With PBE, we obtain for Ir₄TiHf (F4̄3m) (remark: doubtful: it includes the strain energy of another functional's geometry) a formation enthalpy of -0.5 eV per atom. Calculations on Al2PAs (Pmn21) with PET-OMat-S+D3(BJ) (machine-learned potential) yield a formation enthalpy of -0.5 eV per atom. Calculations on L12 Pd3Fe (Pm-3m) with PBEsol (remark: doubtful: it includes the strain energy of another functional's geometry) yield a formation enthalpy of -0.1 eV per atom. Measurements on it find a formation enthalpy of -63.99 kJ/mol (high-temperature direct synthesis calorimetry). Calculations on GeSi2C2 (R3m) with r²SCAN (remark: doubtful: it includes the strain energy of another functional's geometry) yield a formation enthalpy of 0.7 eV per atom. Calculations on SnTiBa₂O₆ (Pmm2) with PBE yield a formation enthalpy of -2.6 eV per atom. With optB88-vdW, we obtain for SnPdNi₂ (Fm3̄m) a formation enthalpy of -0.2 eV per atom. Calculations on CoNiSi4 (R-3m) with LAK (remark: doubtful: it includes the strain energy of another functional's geometry) yield a formation enthalpy of -0.2 eV per atom. With r²SCAN, we obtain for WSnO₅ (Pm) (remark: doubtful: it includes the strain energy of another functional's geometry) a formation enthalpy of -1.9 eV per atom. Calculations on GeTiO₄ (F4̄3m) with PBEsol yield a formation enthalpy of -2.4 eV per atom. With r²SCAN+rVV10, we obtain for Au₂Th (P6/mmm) a formation enthalpy of -0.8 eV per atom. Calculations on Cr₄Zr₄Si₅P₂ (I4/mmm) with PBE yield a formation enthalpy of -0.7 eV per atom. With MACE-MPA-0 (machine-learned potential), we obtain for SnCdBaH₂ (P3m1) a formation enthalpy of -0.4 eV per atom. With vdW-DF-C09, we obtain for CuZn2O3 (P3m1) a formation enthalpy of -1.2 eV per atom. Calculations on Ge5Se2Te3 (R-3m) with r²SCAN yield a formation enthalpy of 0.0 eV per atom. With PET-OMat-S (machine-learned potential), we obtain for Sn₂CuAu (P6̄m2) a formation enthalpy of -0.1 eV per atom. With PBEsol, we obtain for ZnCdS₂ (P6₃mc) (remark: doubtful: it includes the strain energy of another functional's geometry) a formation enthalpy of -0.7 eV per atom.